Computed values

1. CaZnSn (space group P4/nmm): DFT (PBEsol) (remark: without LO-TO splitting) top optical phonon 192 cm-1
2. NbFe2In (space group Fm-3m), (110) in-plane biaxial strain of +2%: HSE06 hybrid DFT (remark: without LO-TO splitting) top optical phonon 277 cm-1
3. β-silicon nitride, sheared by +3.38% between the [0001] and [11-20] axes: r2SCAN meta-GGA (remark: without LO-TO splitting) top optical phonon 1069 cm-1; vs measured: unstrained Si3N4 (P63/m): highest zone-centre phonon = 1047 cm⁻¹ (Raman)
4. YTiGe (space group P4/nmm): HSE06 hybrid DFT (remark: without LO-TO splitting) top optical phonon 280 cm-1
5. TlSiP (space group R3m): MACE-MPA-0 (machine-learned potential) (remark: without LO-TO splitting) top optical phonon 417 cm-1
6. indium(I) selenide (In2Se) (space group P-3m1): HSE06 hybrid DFT (remark: without LO-TO splitting) top optical phonon 118 cm-1
7. TiNi2Ge (space group P63/mmc): MACE-MPA-0 (machine-learned potential) (remark: without LO-TO splitting) top optical phonon 263 cm-1
8. Heusler NbRu2Al, (001) in-plane biaxial strain of +1.5%: PET-OMat-S (machine-learned potential) (remark: without LO-TO splitting) top optical phonon 295 cm-1
9. Ba2SrB2O6 (space group C2/m): DFT (PBEsol) (remark: without LO-TO splitting) top optical phonon 1219 cm-1
10. Re6AlGe (space group Pm-3): r2SCAN meta-GGA (remark: without LO-TO splitting) top optical phonon 347 cm-1
11. Cs2NaRhF6 (space group Fm-3m), (001) in-plane biaxial strain of +3%: DFT (PBEsol) (remark: without LO-TO splitting) top optical phonon 509 cm-1
12. CaLa2Se4 (space group Fd-3m): PET-MAD-S 1.6 (machine-learned potential) (remark: without LO-TO splitting) top optical phonon 197 cm-1
13. PNO2F6 (space group C2/m), at 1 GPa: r2SCAN+D3(BJ) (remark: without LO-TO splitting) top optical phonon 2446 cm-1
14. CrB-type scandium monosilicide, [010] axis strained uniaxially by -2%: GAM (remark: without LO-TO splitting) top optical phonon 487 cm-1
15. Y2ZnGa3Al4 (space group P-4m2): DFT (PBEsol) (remark: without LO-TO splitting) top optical phonon 365 cm-1
16. Mg2Zn3S4Se (space group I-4m2): DFT (PBEsol) (remark: without LO-TO splitting) top optical phonon 395 cm-1